Calculated properties

HSE06 gives MgMoF6 (P-31c) (+1.6% biaxial strain in the (0001) plane, other dimensions held) a theoretical band gap of 2.22 eV.

vdW-DF3-opt1 gives Hf3Te4 (R-3m) a theoretical band gap of 0.00 eV.

HSE06 gives Pt4NiCuGa2 (P4/mmm) a theoretical band gap of 0.00 eV.

OFR2 predicts that Bi₂RuFeO₆ (P4/mmm) (at 10 GPa) has a theoretical band gap of 0.00 eV.

r2SCAN0 gives C8H4Cr2Se8P2 (Cmce) a theoretical band gap of 2.35 eV.

DSH predicts that SnNBr (R-3m) has a theoretical band gap of 2.00 eV.

Experimentally, Ga0.2In0.8N (alloy, P63mc) has a band gap of 0.98 eV (film, 10 K, photoluminescence). MS-B86bl predicts that In₄GaN₅ (I4/m) has a theoretical band gap of 0.27 eV.

LDA gives Y₆AsP₄Bi (C2/m) a theoretical band gap of 0.00 eV.

HSE12s gives InGa₃N₃Sb (Cm) (using the InAl₃N₃Sb cell parameters) a theoretical band gap of 0.00 eV.

HSE06 gives CaLa₃Ni₂Si₂ (P1) a theoretical band gap of 0.00 eV.

When unstrained CuAlSe2 (chalcopyrite, I-42d) is measured, the band gap is 2.71 eV. HSE06 gives chalcopyrite CuAlSe₂ (I-42d) (uniaxially strained by -1% along [001]) a theoretical band gap of 2.31 eV.

r2SCAN+D3(BJ) predicts that CClN (I4mm) has a theoretical band gap of 5.97 eV.

HSE06 gives NbZrW₂C₄ (Imma) (Imma chemical order, 62% hetero-pairs) a theoretical band gap of 0.00 eV.

In the lab, unstrained AlAs (F-43m) shows a band gap of 2.16 eV (298 K). HSE06 gives NiAs-type AlAs (P6₃/mmc) (+2% biaxial strain parallel to (0001)) a theoretical band gap of 0.00 eV.

HSE06 predicts that MgTaRuAu (F-43m) has a theoretical band gap of 0.00 eV.

As measured, unstrained Cu3SbS4 (famatinite, I-42m) has a band gap of 0.74 eV (298 K). LDA gives famatinite (Cu₃SbS₄) (uniaxial [110] strain of +1.6%, laterally clamped) a theoretical band gap of 0.00 eV.

HSE06 predicts that MnPt4CoNi3 (Imm2) (+2% biaxial strain in the (001) plane) has a theoretical band gap of 0.00 eV.

rVV10 gives Fe₃SnTe₂ (P6₃/mmc) a theoretical band gap of 0.00 eV.

optB88-vdW predicts that Ti3S3Se2Te (P3m1) (on the lattice of Zr3S3Se2Te) has a theoretical band gap of 0.00 eV.

rVV10 gives Mn₄AlC₂As (P-6m2) (nonmagnetic calculation) a theoretical band gap of 0.00 eV.

HSE06 gives CaMgC2N4 (R-3m) a theoretical band gap of 4.82 eV.

AM05 predicts that ZnInGaSnN₄ (Aem2) (Cm chemical order, 100% hetero-pairs) has a theoretical band gap of 0.36 eV.

r2SCAN gives MoPd4Ag (Pmmm) (+2.4% biaxial strain in the (010) plane, other dimensions held) a theoretical band gap of 0.00 eV.

HSE06 predicts that MnTeO₃ (P2₁/c) (remark: not the ground state) has a theoretical band gap of 3.00 eV.